chalcopyrite CuGaSe$_{2}$ (I-42d) (+0.5% uniaxial strain parallel to [110]) was studied in HSEsol, where its calculated E$_{gap}$ equals 1.2 eV. Experimentally, unstrained CuGaSe2 (I-42d) has a band gap of 1.68 eV (bulk).

HfO2 (P42/nmc) (-3% biaxial strain in the (001) plane) was studied in GW (G0W0 from LDA), where its calculated E$_{gap}$ equals 6.5 eV. As measured, unstrained HfO2 (phase not stated) has a band gap of 5.8 eV (approximate value).

Within HSE06@PBE, monoclinic ZnCdBi$_{4}$Se$_{8}$ (C2) is found to have a calculated E$_{gap}$ of 0.8 eV.

Within HSE06@PBE, tetragonal KAg$_{2}$SbTe$_{4}$ (I-42m) is found to have a calculated E$_{gap}$ of 0.8 eV.

Within DFT (PBEsol), an atomically thin sheet of MoSeTe (in-plane uniaxial ε = +1.5%, ⊥ shortest lattice translation) is found to have a calculated E$_{gap}$ of 1.2 eV.

Within DFT (PBE), TaTiCN (P4/mmm) is found to have a calculated E$_{gap}$ of 0.0 eV.

Ba4Zr2SnPbO12 (I4/mmm) (+3.38% shear strain between [110] and [001]) was studied in DFT (PBEsol), where its calculated E$_{gap}$ equals 1.3 eV.

Within DFT (PBEsol), orthorhombic GeSiO$_{4}$ (Cmmm) is found to have a calculated E$_{gap}$ of 2.7 eV.

Within revPBE, Ta2NbN3 (P-6) (+1% biaxial strain in the (0001) plane) is found to have a calculated E$_{gap}$ of 0.0 eV.

Within DFT-LDA, monoclinic LiSbTe$_{2}$ (C2/m) is found to have a calculated E$_{gap}$ of 0.6 eV.

Within rSCAN, tetragonal PbHfO$_{3}$ (P4mm) (-1.6% uniaxial strain parallel to [001]) is found to have a calculated E$_{gap}$ of 2.7 eV. In experiments on unstrained PbHfO3 (perovskite, Pbam), the band gap is 3.4 eV (optical measurement).

Within DFT-LDA, wurtzite SiC is found to have a calculated E$_{gap}$ of 2.2 eV. Experimentally, it has a band gap of 3.2 eV (2H).